First-principles data

r2SCAN+rVV10 with HSE06 band edges predicts that F on S's site in Nb2PS10 (P21212) (site 4c at 0.19 0.72 0.07, in the growth that favours it most) (remark: further charges may be stable) has a defect formation energy of the +1 charge state for EF at the valence band edge of 1.15 eV, a defect formation energy of the 0 charge state for EF at the valence band edge of 1.92 eV and a defect formation energy of the -1 charge state for EF at the valence band edge of 2.57 eV. r2SCAN+rVV10 predicts that C9H6CoN6O2 (C2/m) has a V/N of 10 Å^3/atom. In experiments on it, the volume is 10.87 Å³/atom (200 K, diffraction). DFT-r2SCAN predicts that the (10-10) Bi3CaO6 surface (R-3) (outermost layer Bi, subsurface BiO, O, half a layer of O, half a layer of O and O) has a directionally averaged tensile surface stress of -0.1 N/m. r2SCAN with HSE06 band edges gives Tb on Mg's site in MgSO4 (Pnma) (in the growth that favours it most) a defect formation energy of the +1 charge state for EF at the valence band edge of -2.39 eV, a defect formation energy of the 0 charge state for EF at the valence band edge of 3.51 eV and a defect formation energy of the -1 charge state for EF at the valence band edge of 7.77 eV. DFT-r2SCAN gives the (110) surface of Ag4P2S7 (C2/c) (ending in S over Ag and 2 S) an offset of occupied surface levels above the VB edge of 0.16 eV and a directionally averaged tensile surface stress of -0.3 N/m. r2SCAN with HSE06 band edges predicts that a silicon-for-aluminum substitution (SiAl) in aluminum tantalate (AlTaO4) (I4_1md) (remark: further charges may be stable) has a ZPL position for hole capture by a center of charge 0 of 3.50 eV, a lattice relaxation energy for hole capture by the 0 charge state of 0.93 eV, a ⟨ħω⟩ (h⁺ capture, initial q = 0) of 81 meV, a lower-bound estimate of the Huang–Rhys parameter S for hole trapping in charge state 0 of 11.4, a classical barrier height Eb for nonradiative h⁺ capture at q = 0 of 1.78 eV and a peak emission energy Eem for hole capture at charge 0 (if radiative) of 2.57 eV. r2SCAN+rVV10 gives H2O14PdS4 (P2_1/c) an exfoliation energy per unit area of 28.3 meV/Å², an E_exf of 42 meV/atom, an exfoliation energy without layer relaxation of 45.3 meV/Å² and an ionisation energy of the monolayer of 7.43 eV. r2SCAN+rVV10 with HSE06 band edges predicts that an oxygen-for-sulfur substitution (OS) in silicon disulfide (SiS2) (P2_1/c) (Wyckoff 4e, x = 0.25, y = 0.14, z = 0.49) has an ε(+1/0) − Ev of 0.17 eV and an Ec − ε(+1/0) of 3.91 eV. r2SCAN with HSE06 band edges predicts that S vacancy in CdZn3S4 (P-43m) (remark: further charges may be stable) has a free-to-bound emission linewidth at 300 K (hole capture in charge state +1) of 0.57 eV. DFT-r2SCAN gives the (0001) delafossite AgO2Rh surface (R-3m) (outermost layer O, subsurface Rh, from the bulk band edges) a conduction band minimum below the vacuum level of 6.5 eV. r2SCAN+rVV10 gives a random alloy of V1.25Ru0.75O5 (Pmmn) an E_form of -1.9 eV/atom. r2SCAN with HSE06 band edges gives an oxygen interstitial (O_i) in Bi6O20P4Sr (P-1) a number of unpaired electrons in the +4 charge state of 0.00, a number of unpaired electrons in the +3 charge state of 1, a number of unpaired electrons in the +2 charge state of 0.00, a number of unpaired electrons in the +1 charge state of 1, a number of unpaired electrons in the 0 charge state of 0.00 and a number of unpaired electrons in the -2 charge state of 0.00. DFT-r2SCAN gives the (101) γ-N3Nb4 surface (I4/mmm) (outermost layer half a layer of Nb, subsurface NbN) a surface formation energy of 2.6 J m⁻². r2SCAN+rVV10 with HSE06 band edges predicts that a hydrogen interstitial (H_i) in ordered MoSe1.5S0.5 (P3m1) (defect formation energy minimized over growth conditions) (remark: further charges may be stable) has a defect formation enthalpy with the Fermi energy at midgap of 1.80 eV. DFT-HSE06 predicts that a magnesium-for-copper substitution (MgCu) in Cu2GaInO4 (P-3m1) has an ε(+1/0) − Ev of 1.79 eV and an Ec − ε(+1/0) of 0.07 eV. DFT-r2SCAN gives a self-trapped hole in Sr2RhSbO6 (P21/c) a self-trapping energy of 0.08 eV, a height of the level above the top of the valence band of 0.37 eV and an energy cost of the lattice distortion of 0.29 eV. DFT-r2SCAN predicts that the (10-10) Sc6YZr surface (P-6m2) (outermost layer 2 Sc, subsurface ScZr) has a work function φ of 3.5 eV. DFT-HSE06 gives the hydrogen-aluminum pair (H_i–Al_Sc) in cubic scandium oxide a magnetic moment (q = +1) of 0 μ_B. r2SCAN with HSE06 band edges predicts that a nitrogen-for-oxygen substitution (NO) in ordered Mg0.75Zn0.25O (P-43m) has a ZPL position for hole capture by a center of charge -1 of 2.87 eV, a lattice relaxation energy for hole capture by the -1 charge state of 0.81 eV, a ⟨ħω⟩ (h⁺ capture, initial q = -1) of 62 meV, a lower-bound estimate of the Huang–Rhys parameter S for hole trapping in charge state -1 of 13.0, a classical barrier height Eb for nonradiative h⁺ capture at q = -1 of 1.31 eV and a peak emission energy Eem for hole capture at charge -1 (if radiative) of 2.06 eV. DD-RSH-CAM gives N vacancy in Zn4P6N12S (I-43m) (remark: further charges may be stable) an ε(+3/+1) − Ev of 1.02 eV, an Ec − ε(+3/+1) of 5.83 eV, an ε(+1/-1) − Ev of 3.74 eV, an Ec − ε(+1/-1) of 3.11 eV, an ε(-1/-2) − Ev of 6.33 eV and an Ec − ε(-1/-2) of 0.51 eV. DFT-r2SCAN predicts that the (110) surface of filled skutterudite LaRu4As12 (Im-3) (ending in As over 2 As) has a work function φ of 4.7 eV. r2SCAN with HSE06 band edges gives antisite titanium on the hafnium sublattice (TiHf) in ordered Hf0.5Ti0.5O2 (P-1) (remark: further charges may be stable) a number of unpaired electrons in the +3 charge state of 1, a number of unpaired electrons in the +2 charge state of 0.00, a number of unpaired electrons in the 0 charge state of 0.00 and a number of unpaired electrons in the -1 charge state of 1. r2SCAN with HSE06 band edges predicts that an arsenic-for-phosphorus substitution (AsP) in filled skutterudite CeFe4P12 (Im-3) (defect formation energy minimized over growth conditions) has a defect formation enthalpy with the Fermi energy at midgap of 0.20 eV. DFT-r2SCAN predicts that the (111) surface plane of barium zinc tungstate (Ba2ZnWO6) (Fm-3m) (outermost layer half a layer of Zn, subsurface BaO3) has an offset of occupied surface levels above the VB edge of 0.17 eV and a directionally averaged tensile surface stress of -0.7 N/m.